Au2S (Pn-3m, cubic), ε_[111] = +1.6%, uniaxial / r²SCAN / mean atomic volume: 24 Å3/atom; vs expt.: unstrained Au2S (Pn-3m): volume 21.09 Å³/atom (diffraction)